DFT results

SevenNet-l3i5 (machine-learned potential) predicts that Fe<sub>3</sub>CoNi<sub>8</sub> intermetallic in Pmmm, no. 47 has an average volume per atom of 11.0 Å³/atom.
SevenNet-l3i5 (machine-learned potential) gives ordered PbHf<sub>0.5</sub>Zr<sub>0.5</sub>O<sub>3</sub> in I4/m, no. 87 an average volume per atom of 14.4 Å³/atom.
rev-vdW-DF2 predicts that PbMoCSn in P3m1, no. 156 has an average volume per atom of 20.8 Å³/atom.
DFT-PBE gives Ge<sub>5</sub>HfN<sub>8</sub> in Pm, no. 6 an average volume per atom of 13.6 Å³/atom.
DFT (LDA) gives YCuTe2 in P3m1 (+2.4% biaxial strain in the (10-10) plane) an average volume per atom of 27.2 Å³/atom.
r²SCAN+D3(BJ) predicts that SnSi2 in P6/mmm has an average volume per atom of 19.6 Å³/atom.
rev-vdW-DF2 gives 2H-gallium monophosphide (at 1.5 GPa) an average volume per atom of 20.1 Å³/atom. Experiment gives GaP (F-43m) at ambient pressure a volume of 20.24 Å³/atom (diffraction).
PET-OMAD-S (machine-learned potential) gives CsCl-type RuTi (-1.6% biaxial strain in the (001) plane) an average volume per atom of 13.8 Å³/atom. As measured, unstrained RuTi (Pm-3m) has a volume of 14.47 Å³/atom (diffraction).
PET-OMAD-S (machine-learned potential) predicts that potassium tin chloride (KSn<sub>2</sub>Cl<sub>5</sub>) in I4/mcm, no. 140 (at 1 GPa) has an average volume per atom of 25.1 Å³/atom.
DFT-PBEsol gives ordered IrNi<sub>3</sub>Ge<sub>0.5</sub>Si<sub>3.5</sub> in Pm, no. 6 (+0.5% biaxial strain in the (001) plane) an average volume per atom of 12.7 Å³/atom.
PET-OMAD-S (machine-learned potential) gives chalcopyrite magnesium silicon diphosphide in I-42d, no. 122 (+3% biaxial strain in the (001) plane) an average volume per atom of 20.8 Å³/atom. Experiment gives unstrained MgSiP2 (I-42d) a volume of 20.65 Å³/atom (diffraction).
DFT-PBEsol gives GaBAs<sub>2</sub> in R3m, no. 160 an average volume per atom of 18.2 Å³/atom.
PET-MAD-S 1.6 (machine-learned potential) gives ordered Hf<sub>0.5</sub>Ti<sub>0.5</sub> in Cm, no. 8 an average volume per atom of 20.1 Å³/atom.
DFT-PBEsol gives Ge<sub>2</sub>Si in I-4m2, no. 119 (+1% biaxial strain in the (001) plane) an average volume per atom of 22.2 Å³/atom.
PET-MAD-S 1.6 (machine-learned potential) gives silver copper oxide (AgCuO<sub>4</sub>) in Amm2, no. 38 (at 7.5 GPa) an average volume per atom of 9.7 Å³/atom.
DFT-PBEsol predicts that MnCoPt<sub>6</sub> intermetallic in P4/mmm, no. 123 has an average volume per atom of 14.3 Å³/atom.
DFT-PBE gives copper monoxide in Fm-3m, no. 225 (at 12 GPa) an average volume per atom of 9.0 Å³/atom. When CuO (C2/c) at ambient pressure is measured, the volume is 10.13 Å³/atom (diffraction).
DFT-PBEsol predicts that iron bismuth iodide (FeBiI) in Pmn2<sub>1</sub>, no. 31 (-1.5% uniaxial strain along [001]) has an average volume per atom of 23.5 Å³/atom.
DFT-PBE predicts that ordered InAs<sub>0.2</sub>Sb<sub>0.8</sub> in Imm2, no. 44 has an average volume per atom of 35.1 Å³/atom.
DFT-PBEsol gives ordered Li<sub>2</sub>Sn<sub>0.5</sub>Si<sub>0.5</sub>P<sub>2</sub> in Amm2, no. 38 (at 6 GPa) an average volume per atom of 16.1 Å³/atom.
DFT-PBE predicts that tetragonal BaNi2As2 in I4/mmm (at 6 GPa) has an average volume per atom of 18.9 Å³/atom.
DFT-PBE gives zinc antimonide (ZnSb<sub>2</sub>) in Pa-3, no. 205 an average volume per atom of 25.5 Å³/atom.
r²SCAN+D3(BJ) predicts that ordered In<sub>0.5</sub>Ga<sub>0.5</sub>Se in P3m1, no. 156 (+0.75% biaxial strain in the (0001) plane) has an average volume per atom of 27.3 Å³/atom.
DFT-PBE predicts that cobalt vanadium carbide (CoVC<sub>2</sub>) in Pnma, no. 62 has an average volume per atom of 8.1 Å³/atom.
CHGNet 0.3.0 (machine-learned potential) gives copper manganese oxide (CuMnO<sub>2</sub>) in P-1, no. 2 (at 3 GPa) an average volume per atom of 11.7 Å³/atom. Measurements on CuMnO2 (C2/m) at ambient pressure find a volume of 11.38 Å³/atom (diffraction).
optB88-vdW gives ScInPI in P4mm, no. 99 (at 1.5 GPa) an average volume per atom of 28.9 Å³/atom.
DFT-PBE gives lead cadmium sulfide (PbCdS<sub>2</sub>) in P3m1, no. 156 (at 4.5 GPa) an average volume per atom of 27.9 Å³/atom.
DFT-r2SCAN gives rutile HfO2 in P42/mnm an average volume per atom of 12.6 Å³/atom. In the lab, HfO2 (P21/c) shows a volume of 11.53 Å³/atom (diffraction).
PET-OMat-S (machine-learned potential) predicts that ordered InP<sub>0.25</sub>As<sub>0.5</sub>Sb<sub>0.25</sub> in R3m, no. 160 (-0.75% biaxial strain in the (0001) plane) has an average volume per atom of 30.2 Å³/atom.
MACE-MPA-0 (machine-learned potential) gives SnSi<sub>2</sub>O<sub>6</sub> in C2, no. 5 an average volume per atom of 14.9 Å³/atom.
DFT-PBEsol predicts that LaInGa intermetallic in P-6m2, no. 187 has an average volume per atom of 25.7 Å³/atom.
MACE-MPA-0+D3(BJ) (machine-learned potential) predicts that CaAl2ZrO6 in P4/mmm has an average volume per atom of 9.8 Å³/atom.